DFT results

compound; symmetry; case; method; volume [Å³/atom]; measured
tetragonal ordered Ta₀.₅Nb₀.₅Al₃; P4/mmm, No. 123; -; DFT (PBE); 16.0; -
trigonal InAl₂P₃; P3m1, No. 156; -; GFN1-xTB (tight binding); 23.1; -
1T-TiSe₂; -; +3% biaxial strain in the (0001) plane; PBE+D3(BJ); 21.4; unstrained TiSe2 (P-3m1): volume 21.60 Å³/atom (diffraction)
TlLuO2; R-3m; -; PET-MAD-S 1.6+D3(BJ) (machine-learned potential); 16.0; -
orthorhombic Cd₂SbTaAs₄; Pmm2, No. 25; -; DFT (r2SCAN); 28.3; -
tetragonal AgBiO₂; P4mm, No. 99; -; SevenNet-l3i5 (machine-learned potential); 16.7; -
rhombohedral ZrW₃C₄; R-3m, No. 166; -; DFT (LDA); 10.6; -
trigonal W₂N; P-31m, No. 162; -2% biaxial strain in the (0001) plane; optB88-vdW; 12.5; -
orthorhombic ZnGeO₂; Cmc2₁, No. 36; -; rev-vdW-DF2; 11.9; -
tetragonal TiGe₂TaO₆; P4/mmm, No. 123; -; MACE-MPA-0 (machine-learned potential); 12.7; -
orthorhombic ordered Hf₀.₅Zr₀.₅GeN₂; Pmm2, No. 25; -; DFT (PBEsol); 12.4; -
zinc-blende ZnSe; -; +1.2% biaxial strain in the (001) plane; WC; 23.1; unstrained ZnSe (F-43m): volume 22.55 Å³/atom (diffraction)